DFT results

| formula | symmetry | case | functional | remark | result | expt. |
|---|---|---|---|---|---|---|
| ferrous oxide (FeO) | Fm$\bar{3}$m, #225 | after r2SCAN+U structural relaxation | PBE0 | - | computed smallest valence-to-conduction band separation at the same k-point 3.38 eV | - |
| ε-iron monosilicide | - | - | r²SCANh | in its own antiferromagnetic order | magnetization M 0.00 μB per atom | FeSi (phase not stated): saturation moment per atom 0.1 μB (5 K, disordered alloy, per Fe atom, magnetisation measurements) |
| K$_{4}$Nb$_{2}$S$_{11}$ | Pca2$_{1}$, #29 | - | r²SCAN0 | - | computed smallest valence-to-conduction band separation at the same k-point 3.21 eV | - |
| Li$_{2}$EuGeS$_{4}$ | I$\bar{4}$2m, #121 | - | revPBE+D3 | - | a 6.449 Å; cell parameter along the c axis 7.428 Å | a = 6.545, c = 7.696 Å |
| BaV$_{2}$O$_{6}$·H$_{2}$O | P2$_{1}$2$_{1}$2$_{1}$, #19 | r2SCAN-optimized structure | an optimally tuned hybrid with spin-orbit coupling | - | computed band gap 6.65 eV | - |
| fluorite-type LaH2 | Fm-3m | - | rev-vdW-DF2 | - | magnetization M 0.00 μB per atom | - |
| 3C-carborundum | - | - | r²SCAN+D4 | - | highest Γ-point phonon frequency including LO-TO splitting 986 1/cm; zone-centre longitudinal optic mode frequency 986 1/cm | zone-centre LO phonon 972 cm⁻¹ (cubic) |
| TbMnO3 | Pnma | - | HSEsol | - | a 5.823 Å; cell parameter along the b axis 7.269 Å; cell parameter along the c axis 5.231 Å | a = 5.831, b = 7.403, c = 5.297 Å (diffraction, on the paper's own axes) |
| L12 Cu3Au | Pm-3m | - | r²SCAN+rVV10 | - | P-wave velocity 4.42 km/s; transverse acoustic velocity 2.10 km/s; Debye temperature 297 K | Debye temperature 285 K (calorimetric, low-temperature limit) |
| Rb(H$_{2}$SeO$_{3}$)(HSeO$_{3}$) | P2$_{1}$2$_{1}$2$_{1}$, #19 | - | optB88-vdW | - | formation energy -1.13 eV per atom | - |
| AuBe5-type ZrNi5 | F-43m | - | r²SCAN0 | in its own antiferromagnetic order | magnetization M 0.00 μB per atom | - |
| Th$_{2}$Se$_{5}$ | Pbcn, #60 | r2SCAN-optimized structure | r²SCANh | - | computed band gap 1.42 eV | - |
| zinc chromite (ZnCr$_{2}$O$_{4}$) | Fd$\bar{3}$m, #227 | - | r²SCAN+rVV10 | - | cohesive energy E$_{coh}$ 5.26 eV per atom | - |
| Ruddlesden-Popper Ba$_{2}$ZrS$_{4}$ | - | - | revTPSS | - | formation energy -2.04 eV per atom | - |
| potassium triborate (KB$_{3}$O$_{5}$) | P2$_{1}$/c, #14 | - | PET-OMATPES (a learned potential that was trained on r²SCAN), at its own relaxed structure and not DFT's | - | mean atomic volume 12.0 Å³/atom | - |
| cotunnite-type CaH2 | Pnma | - | HSE06 | - | formation energy -0.61 eV per atom | formation enthalpy -189 kJ/mol (298.15 K) |